{"formula": "HfSn₂S₆", "sg": "C2/m", "case": "3 GPa", "xc": "rev-vdW-DF2", "mean atomic volume [Å3/atom]": 21.4}
{"formula": "ordered In₀.₂₅Ga₀.₂₅Al₀.₅N", "sg": "Pm", "xc": "optB88-vdW", "mean atomic volume [Å3/atom]": 12.3}
{"formula": "InLiO", "sg": "C2/m", "xc": "MACE-MPA-0 (machine-learned potential)", "mean atomic volume [Å3/atom]": 17.1}
{"formula": "La3Tl", "sg": "Pm-3m", "case": "+2.4% biaxial strain in the (001) plane", "xc": "CHGNet 0.3.0 (machine-learned potential)", "mean atomic volume [Å3/atom]": 33.0, "observed": "unstrained La3Tl (Pm-3m): volume = 33.75 Å³/atom (diffraction)"}
{"formula": "Ag₂CuHgAs₂S₆", "sg": "P1", "xc": "r²SCAN", "mean atomic volume [Å3/atom]": 21.2}
{"formula": "half-Heusler ScNiBi", "sg": "F4̄3m", "case": "-2.4% (001) biaxial strain", "xc": "r²SCAN", "mean atomic volume [Å3/atom]": 19.4}
{"formula": "InAuO", "sg": "Cmme", "case": "3 GPa", "xc": "GGA-PBEsol", "mean atomic volume [Å3/atom]": 18.4}
{"formula": "LuScTa₂O₈", "sg": "P2", "case": "-2.25% (001) biaxial strain", "xc": "GGA-PBEsol", "mean atomic volume [Å3/atom]": 11.6}
{"formula": "TaIrCo2", "sg": "P4/mmm", "xc": "GGA-PBE", "mean atomic volume [Å3/atom]": 13.2}
{"formula": "ordered Hf₀.₅Zr₀.₅O₂", "sg": "Pmmn", "xc": "DFT-LDA", "mean atomic volume [Å3/atom]": 10.7}
{"formula": "ordered Ge₀.₅Si₀.₅O₂", "sg": "P6₃", "case": "3 GPa", "xc": "PET-OMat-S (machine-learned potential)", "mean atomic volume [Å3/atom]": 15.9}
{"formula": "Cs2SrPbCl6", "sg": "P4/mmm", "xc": "PET-OMAD-S (machine-learned potential)", "mean atomic volume [Å3/atom]": 35.4}
{"formula": "AlH₃", "sg": "R3̄c", "case": "-1.6% (0001) biaxial strain", "xc": "GGA-PBE", "remark": "doubtful", "mean atomic volume [Å3/atom]": 8.4, "observed": "unstrained AlH3 (Pnnm): volume = 9.52 Å³/atom (293 K, diffraction)"}
{"formula": "Ca3CrFeO6", "sg": "R-3c", "xc": "PBE+U", "mean atomic volume [Å3/atom]": 12.0}
{"formula": "BaPbZr₂O₆", "sg": "Amm2", "xc": "MACE-MPA-0 (machine-learned potential)", "mean atomic volume [Å3/atom]": 15.3}
{"formula": "Co7Cu3", "sg": "P3m1", "xc": "GGA-PBE", "mean atomic volume [Å3/atom]": 11.2}